Calculated properties

Formula; Symmetry; System; Theory; Remark; Result; experiment
rhombohedral TiSi5N8; R-3m; -; HSE06 hybrid DFT; -; calculated minimum direct band gap 2.268 eV; -
tetragonal In5N2P2As; I-4m2; -2% isotropic strain within the (001) plane; PET-OMAD-S (machine-learned potential); -; mean atomic volume 21 Å^3/atom; -
trigonal Hf3ZrS3Se5; P3m1; +3.6% isotropic strain within the (0001) plane; PBE+D3(BJ); -; lattice strain Δd/d0 of the (0001) planes -1.598 %; -
orthorhombic NiCu3; Cmme; -; WC; -; net magnetic moment μ 0.1 μ_B/atom; -
KCuO; I4/mmm; -; DFT (PBEsol); -; "a 9.213 Å; lattice parameter c 5.473 Å; calculated density 3.392 g cm⁻³; average nearest-neighbour interatomic distance 2.108 Å"; "a = 9.35, c = 5.44 Å (diffraction); KCuO (KAgO type, I-4m2): density 3.27 g/cm³ (directly measured density)"
orthorhombic ZrTiGe2Se8; Immm; -; DFT-LDA; doubtful: it includes the strain energy of another functional's geometry; formation enthalpy -0.5 eV atom⁻¹; -
trigonal Al6N3P2As; P3m1; using the Ga6N3P2As cell parameters; DFT (PBEsol); -; DOS within ~0.4 eV of EF 0.069 states/eV per atom; -
filled skutterudite EuOs4Sb12; -; [111] axis strained uniaxially by +3%; DFT (PBE); -; net magnetic moment μ 0.4 μ_B/atom; unstrained EuOs4Sb12 (filled skutterudite, Im-3): saturation moment per atom 0.353 μB (single crystal, printed per Eu)